According to HSE06 with spin-orbit coupling, GaB<sub>4</sub>As<sub>5</sub> [I-4] has a calculated bandgap energy of 1.69 eV.
At the HSE06 level, Rb<sub>6</sub>Al<sub>3</sub>H<sub>4</sub>F<sub>11</sub> [Pmmm] shows a calculated bandgap energy of 4.84 eV.
At the DD-r²SCANH with spin-orbit coupling level, zinc gallium bromide (ZnGaBr<sub>3</sub>) [P2<sub>1</sub>/c] shows a calculated bandgap energy of 5.10 eV.
According to r²SCAN, Bi<sub>2</sub>Hf<sub>46</sub>O<sub>94</sub>(O<sub>2</sub>) [Imm2] has a calculated bandgap energy of 3.03 eV.
According to r²SCAN+U, FeSbO<sub>3</sub> [P2<sub>1</sub>/c] has a calculated bandgap energy of 2.12 eV.
According to HSE06, Mg2GeSiP4 [I-4] has a calculated bandgap energy of 2.07 eV.
At the HSE06 level, copper palladium sulfide (Cu<sub>4</sub>Pd<sub>12</sub>S<sub>7</sub>) [I-43m] shows a calculated bandgap energy of 0.00 eV.
According to HSE06, Rb2KBiO3 [P213] has a calculated bandgap energy of 4.13 eV.
According to r²SCAN, tungsten silicide (W<sub>2</sub>Si) [P4<sub>2</sub>/mnm] has a calculated bandgap energy of 0.00 eV.
At the HSE06 level, monoclinic potassium gadolinium bromide (K3GdBr6) [P2_1/c, #14] shows a calculated bandgap energy of 5.57 eV.
According to optB86b-vdW, NaRu<sub>11</sub>O<sub>44</sub>(BrO<sub>3</sub>) [P1] has a calculated bandgap energy of 0.46 eV.
According to HSEsol, Ag<sub>7</sub>NiAl<sub>7</sub>HfTe<sub>16</sub> [P2] has a calculated bandgap energy of 1.22 eV.
At the evGW0 level, La10O10TeSe4 [P-3m1] shows a calculated bandgap energy of 2.88 eV.
According to HSE06, MgBeF4 [Cmcm] has a calculated bandgap energy of 9.64 eV.
At the GW (G0W0@r²SCAN) level, barium lead hafnium sulfide (BaPb<sub>2</sub>Hf<sub>2</sub>S<sub>7</sub>) [Cmc2<sub>1</sub>] (start: r²SCAN) shows a calculated bandgap energy of 2.21 eV.
According to HSE06, TlO(OH) [P2<sub>1</sub>/c] has a calculated bandgap energy of 1.16 eV.
According to HSE06, LiP<sub>3</sub>H<sub>2</sub> [Cc] has a calculated bandgap energy of 2.87 eV.
At the HSE06 level, Ag11MnGeAs3Se16 [Cm] shows a calculated bandgap energy of 0.85 eV.
According to r²SCAN, Ba<sub>3</sub>Ca<sub>4</sub>H<sub>12</sub>BrCl [I4mm] has a calculated bandgap energy of 0.78 eV.
According to r²SCAN, CsLa3Ni8Ge8 [P4/mmm] has a calculated bandgap energy of 0.00 eV.
According to HSE06, TeS [P3221] has a calculated bandgap energy of 1.21 eV.
According to HSE06, BiAs<sub>3</sub>O<sub>6</sub> [P-3] has a calculated bandgap energy of 4.57 eV.
At the HSE06 level, Rb2SrSnO4 [I-4] shows a calculated bandgap energy of 4.10 eV.
Experiment gives RbBe2(BO3)F2 (R32) an optical gap of 7.75 eV (UV absorption edge). At the DD-RSH-CAM with spin-orbit coupling level, rubidium beryllium borate fluoride [R32] shows a calculated bandgap energy of 11.38 eV.